{"formula": "Cs2GaF5", "sg": "P4/mmm", "xc": "DFT-PBEsol", "computed bandgap energy [eV]": 5.69}
{"formula": "rutile SnO₂", "sg": "P4₂/mnm", "case": "-3% uniaxial deformation along [110]", "xc": "LDA (VWN)", "computed bandgap energy [eV]": 1.05, "observed": "unstrained SnO2 (rutile, P42/mnm): band gap = 3.59 eV"}
{"formula": "rhombohedral CsClF₆", "sg": "R3̄m", "case": "+1% uniaxial deformation along [112̄0]", "xc": "DFT-HSE06", "computed bandgap energy [eV]": 4.64}
{"formula": "cubic Cs₂RbSbF₆", "sg": "Fm3̄m", "xc": "DFT-HSE06", "computed bandgap energy [eV]": 5.12}
{"formula": "3C-SiC", "xc": "DFT-HSE06", "computed bandgap energy [eV]": 2.25, "observed": "band gap = 2.2 eV (3C, 298 K)"}
{"formula": "monoclinic ordered Al₁.₅Ga₀.₅O₃", "sg": "Pc", "xc": "HISS", "computed bandgap energy [eV]": 7.55, "observed": "Al1.5Ga0.5O3 (alloy, R-3c): band gap = 7.88 eV (film, XPS energy-loss onset)"}
{"formula": "monoclinic Zn₄Hg₂Se₄TeS", "sg": "Cm", "xc": "DFT-r2SCAN", "computed bandgap energy [eV]": 0.24}
{"formula": "Pb3Sn2Se2Te3", "sg": "R3m", "xc": "DFT-r2SCAN", "computed bandgap energy [eV]": 0.49}
{"formula": "orthorhombic ordered Sr₂Si₀.₅Ge₀.₅O₄", "sg": "F222", "xc": "RS-DDH", "computed bandgap energy [eV]": 6.79}
{"formula": "rhombohedral ordered Ga₀.₆Al₀.₄P₀.₄Sb₀.₆", "sg": "R3m", "xc": "MS0", "computed bandgap energy [eV]": 0.74}
{"formula": "monoclinic LiCuGa₂Se₂S₂", "sg": "C2", "xc": "HSEsol", "computed bandgap energy [eV]": 2.59}
{"formula": "orthorhombic ordered In₀.₇₅Al₀.₂₅As₀.₂₅P₀.₇₅", "sg": "Pmm2", "xc": "DFT-HSE06", "computed bandgap energy [eV]": 1.68}
{"formula": "hexagonal ordered Si₀.₅Sn₀.₅", "sg": "P6̄m2", "xc": "DFT-HSE06", "computed bandgap energy [eV]": 0.67}
{"formula": "LaHgHfAs3", "sg": "P21/m", "xc": "HISS", "computed bandgap energy [eV]": 0.00}
{"formula": "Sn4S2SeTe", "sg": "I-4m2", "case": "at 1.5 GPa", "xc": "AM05", "computed bandgap energy [eV]": 0.00}
{"formula": "rhombohedral InGa₂BP₄", "sg": "R3m", "xc": "HISS", "computed bandgap energy [eV]": 1.31}